r2SCAN+rVV10 predicts that monoclinic zinc aluminum antimonide (Zn3AlSb3) in C2/m has a volume of 25.8 Å³ per atom.
r²SCAN predicts that SrAg3GaSe4 in P1 has a volume of 25.3 Å³ per atom.
r2SCAN+rVV10 gives triclinic lanthanum vanadium sulfide (LaVS4) in P1 a volume of 22.0 Å³ per atom.
r²SCAN gives monoclinic platinum gallium titanium oxide (PtGa2TiO6) in P2/m (no spin) a volume of 11.2 Å³ per atom.
r²SCAN predicts that triclinic Ba3CaGeN4 in P1 has a volume of 21.0 Å³ per atom.
r2SCAN+rVV10 gives TbSn3Bi5 in P3m1 a volume of 34.3 Å³ per atom.
r2SCAN+rVV10 predicts that monoclinic Zn3O2Te in P2_1 has a volume of 16.1 Å³ per atom.
r²SCAN predicts that SrZrNSF in Amm2 has a volume of 18.5 Å³ per atom.
r2SCAN+rVV10 predicts that tetragonal CuGe2Sb2 in I4_1/amd has a volume of 25.5 Å³ per atom.
r²SCAN gives rhombohedral manganese cobalt silicide (Mn2Co4Si) in R-3m a volume of 11.5 Å³ per atom.
r²SCAN gives tetragonal intermetallic V3Fe5Zn2 in P4mm a volume of 12.6 Å³ per atom.
r2SCAN+U gives Y2Mo2O7 in I41/a a volume of 12.4 Å³ per atom. When Y2Mo2O7 (Fd-3m) is measured, the volume is 12.17 Å³/atom (diffraction).
r²SCAN predicts that SrP2Se6 in I4/mcm has a volume of 27.2 Å³ per atom.
HSE gives CuFeO2 in I213 a volume of 16.8 Å³ per atom. As measured, CuFeO2 (R-3m) has a volume of 11.41 Å³/atom (diffraction).
r2SCAN+rVV10 predicts that orthorhombic nickel gallium aluminum sulfide (Ni2GaAlS5) in Pmma has a volume of 18.1 Å³ per atom.
r²SCAN gives trigonal lanthanum magnesium nitride (La2Mg3N4) in P-3m1 a volume of 15.3 Å³ per atom.
r²SCAN gives monoclinic divanadium pentoxide in C2/c a volume of 14.6 Å³ per atom. In the lab, V2O5 (Pmmn) shows a volume of 12.91 Å³/atom (diffraction).
r²SCAN gives calcium metaborate(IV) a volume of 8.7 Å³ per atom. As measured, CaB2O4 (Pccn) has a volume of 10.35 Å³/atom (diffraction).
r²SCAN predicts that hexagonal Fe6Ge2Si in P-62m has a volume of 12.2 Å³ per atom.
r²SCAN gives MnHf2TaN5 in Cm a volume of 12.8 Å³ per atom.
r2SCAN+rVV10 gives triclinic MgGaAt5 in P-1 a volume of 40.7 Å³ per atom.
r²SCAN predicts that MoReOs6 in P-6m2 has a volume of 14.2 Å³ per atom.
r²SCAN gives V3BC2 in C2 a volume of 9.3 Å³ per atom.
r²SCAN gives monoclinic Cs3GeTeS3 in C2/m a volume of 41.7 Å³ per atom.